Simulation summary

Q: What does PET-OMat-S (machine-learned potential) give for Hf2 Pb1 (I4/mmm, tetragonal) (remark: without LO-TO splitting)?
A: The ω_max(Γ) is 135 cm⁻¹.

Q: What does r2SCAN give for Al5 As1 P4 (I-4m2, tetragonal) (-1.2% uniaxial strain along [100])?
A: The strain energy is 1.292 meV/atom and the uniaxial normal stress (compression negative) is -1.648 GPa.

Task: estimate the r2SCAN result for In3 Ni3 Rh3 Sc2 Y1 (Imm2, orthorhombic).
Answer: density ρ 8.492 g/cc, average nearest-neighbour interatomic distance 2.722 Å, a 4.566 Å, unit-cell edge length b 13.70 Å, lattice parameter c 6.303 Å and avg. distance from Sc to its 8 NNs 2.739 Å

Experiment gives LuTe (Fm-3m) a volume of 26.48 Å³/atom (diffraction).
Q: What does OFR2 give for LuTe (lutetium monotelluride) (P4/nmm, tetragonal)?
A: The mean atomic volume is 26 A^3/atom.